DFT results

1. Zn3Hg2Te5 in I-4m2, (001) in-plane biaxial strain of +1.5%: DFT-r2SCAN cell volume per atom 31.6 Å³/atom
2. Nb2Cr3Ru in R-3m: DFT-PBEsol cell volume per atom 13.9 Å³/atom
3. RuNb11 in Immm, -1.5% uniaxial strain parallel to [010]: MACE-MPA-0 (machine-learned potential) cell volume per atom 17.6 Å³/atom
4. ZnCd2Te3 in P3m1: DFT-r2SCAN cell volume per atom 32.7 Å³/atom
5. Nb2Pb3O8 in R-3m: SevenNet-0 (machine-learned potential) cell volume per atom 16.9 Å³/atom
6. Cu3RhLa4 in Pmm2: PET-MAD-S 1.6 (machine-learned potential) cell volume per atom 24.1 Å³/atom
7. high-pressure UO3: r²SCAN+SOC cell volume per atom 13.3 Å³/atom [experiment: UO3 (Pm-3m): volume 18.06 Å³/atom (diffraction)]
8. Sr2CaBr6 in C2/m: PET-OMat-S+D3(BJ) (machine-learned potential) cell volume per atom 33.7 Å³/atom
9. TiCr2Te2Se2 in Cm, -1% uniaxial strain parallel to [100]: DFT-PBEsol cell volume per atom 20.8 Å³/atom
10. NiSiP2 in R3m: DFT-PBEsol cell volume per atom 16.5 Å³/atom
11. Ag4Cl2IBr in I-4: DFT (LDA) cell volume per atom 27.4 Å³/atom
12. ReVSe3Te in Pm: r²SCAN+D3(BJ) cell volume per atom 21.4 Å³/atom